Zn2NBr (space group Pnma), -2.4% biaxial strain in the (100) plane
functional: MACE-MPA-0+D3(BJ) (machine-learned potential)
energy relative to the unstrained cell: 5.897 meV/atom
mean in-plane stress, positive in tension: -2.235 GPa

Ta2ZrN3 (space group P-6)
functional: PET-OMat-S (machine-learned potential)
bulk modulus: 269 GPa

Cs2AgBiBr6 (space group P4/mmm)
functional: PET-OMAD-S (machine-learned potential)
volume: 36.2 Å³ per atom

Sb2AlAs3 (space group I-4m2)
functional: DFT (PBEsol)
calculated band gap: 0.00 eV

InGaSe2 (space group P3m1), +3% uniaxial strain along [11-20], other dimensions held
functional: rev-vdW-DF2
remark: doubtful: the gap is so narrow that the bands may be crossed or inverted
calculated smallest direct gap: 0.061 eV

ZnIn2S4 (space group P63mc), -1% uniaxial strain along [1-100]
functional: HSE06+D3(BJ)-ATM
calculated band gap: 1.01 eV
experiment: unstrained ZnIn2S4 (hexagonal, P63mc): band gap = 2.4 eV (powder, UV-vis diffuse reflectance)

HfTi2W3N6 (space group P3m1), +1% biaxial strain in the (0001) plane
functional: r2SCAN meta-GGA
density of states within about 0.4 eV of the Fermi level: 0.372 states/eV per atom
energy relative to the unstrained cell: 3.642 meV/atom
mean in-plane stress, positive in tension: 5.993 GPa

YScInN3 (space group I4mm), -1% biaxial strain in the (100) plane
functional: MACE-MPA-0 (machine-learned potential)
energy relative to the unstrained cell: 2.643 meV/atom
mean in-plane stress, positive in tension: -3.287 GPa